Simulation summary

According to DFT-r2SCAN, Ge substituting for Si in LaMo2Si2C (space group P4/mmm) (1 in 8) has a lattice constant a of 4.238 Å, a lattice parameter c of 5.500 Å, a mean dopant-site bond length (CN = 5) of 2.624 Å and a per-atom volume change ΔV/V_0 of 0.454 %.
According to DFT-r2SCAN, Ni1 Rh4 (space group No. 139) has a lattice constant a of 2.678 Å, a lattice parameter c of 18.27 Å, a density of 11.92 g/cm^3, a mean nearest-neighbour distance of 2.605 Å and a minimum distance between any two atoms of 2.556 Å.
At the DFT-PBEsol level, Ni5 Pd1 (space group No. 189) shows a lattice constant a of 4.353 Å, a lattice parameter c of 4.092 Å, a density of 9.886 g/cm^3, a mean nearest-neighbour distance of 2.480 Å and a minimum distance between any two atoms of 2.462 Å.
According to DFT-r2SCAN, a Te_Si center in wurtz-stannite Cu2CdSiS4 (1 in 4) has a lattice constant a of 7.648 Å, a b of 6.510 Å, a lattice parameter c of 6.348 Å, a mean dopant-site bond length (CN = 4) of 2.565 Å and a per-atom volume change ΔV/V_0 of 3.314 %.
At the DFT-r2SCAN level, Lu substituting for Sc (9-fold site) in Sc6Ru5Sn (space group C2/m) (1 in 12) shows a lattice constant a of 8.067 Å, a b of 13.66 Å, a lattice parameter c of 4.588 Å, a mean dopant-site bond length (CN = 9) of 2.874 Å and a per-atom volume change ΔV/V_0 of 1.040 %.
According to DFT-r2SCAN, a Rh_Cd center in chalcopyrite cadmium germanium phosphide (space group No. 122) (1 in 8) has a lattice constant a of 5.734 Å, a lattice parameter c of 10.71 Å, a mean dopant-site bond length (CN = 4) of 2.298 Å and a per-atom volume change ΔV/V_0 of -2.056 %.
According to DFT-HSE06, a Se_Cl center (4-fold site) in ordered Rb0.5Li0.5Cl (space group No. 63) (1 in 24) has a lattice constant a of 4.179 Å, a b of 14.50 Å, a lattice parameter c of 7.287 Å, a mean dopant-site bond length (CN = 2) of 2.592 Å and a per-atom volume change ΔV/V_0 of 1.112 %.
At the DFT-r2SCAN level, an Au_Pt center (site 2 of 5) in ordered TiPtGe0.6Si0.4 (space group No. 160) (20% Au) shows a lattice constant a of 4.194 Å, a lattice parameter c of 51.70 Å, a mean dopant-site bond length (CN = 8) of 2.610 Å and a per-atom volume change ΔV/V_0 of 1.495 %.
According to DFT-r2SCAN, B1 sodium chloride has a lattice constant a of 5.586 Å, a density of 2.227 g/cm^3, a mean nearest-neighbour distance of 2.793 Å and a minimum distance between any two atoms of 2.793 Å. In the lab, NaCl (Fm-3m) shows a = 5.627 Å and a density of 2.16 g/cm³ (face-centred cubic).
According to DFT-r2SCAN, a Li_Na center in Cl6 Fr2 Na1 Tl1 (space group No. 225) (1 in 4) has a lattice constant a of 10.70 Å, a mean dopant-site bond length (CN = 6) of 2.705 Å and a per-atom volume change ΔV/V_0 of -1.479 %.
At the HSE06+D3 level, PNF2 (space group Cmc21) shows a lattice constant a of 8.535 Å, a b of 5.264 Å, a lattice parameter c of 4.986 Å, a density of 2.460 g/cm^3, a mean nearest-neighbour distance of 1.541 Å and a mean P–neighbor distance (4 nearest neighbors) of 1.541 Å. In experiments on PNF2 (Cmc21), a = 8.69, b = 5.38, c = 4.86 Å (217 K, X-ray fibre diffraction, on the paper's own axes). In experiments on PNF2 (monoclinic, high-temperature form, P21/c), the density is 2.22 g/cm³ (X-ray).
According to DFT-r2SCAN, Bi1 Sb1 Sc2 (space group No. 57) has a lattice constant a of 8.409 Å, a b of 7.281 Å and a lattice parameter c of 7.005 Å.
According to DFT-r2SCAN, Al2 Ga1 La1 Pd1 (space group No. 44) has a lattice constant a of 4.325 Å, a b of 4.405 Å, a lattice parameter c of 10.64 Å, a density of 6.043 g/cm^3, a mean nearest-neighbour distance of 2.644 Å and a minimum distance between any two atoms of 2.469 Å.
At the DFT-r2SCAN level, W substituting for Pt in A15 V3Pt (space group Pm-3n) (1 in 8) shows a lattice constant a of 4.790 Å, a mean dopant-site bond length (CN = 12) of 2.669 Å and a per-atom volume change ΔV/V_0 of 0.370 %.
At the DFT-r2SCAN level, Cu1 Pd2 Sn1 (space group No. 123) shows a lattice constant a of 3.975 Å and a lattice parameter c of 7.801 Å.
At the DFT-r2SCAN level, an I_S center in a sheet of Bi1 In1 S1 (1 in 12) shows a lattice constant a of 4.125 Å, a b of 7.980 Å, a separation of the outermost nuclei along the surface normal of 3.813 Å, a mean dopant-site bond length (CN = 3) of 3.153 Å and an areal strain based on area per atom of 1.331 %.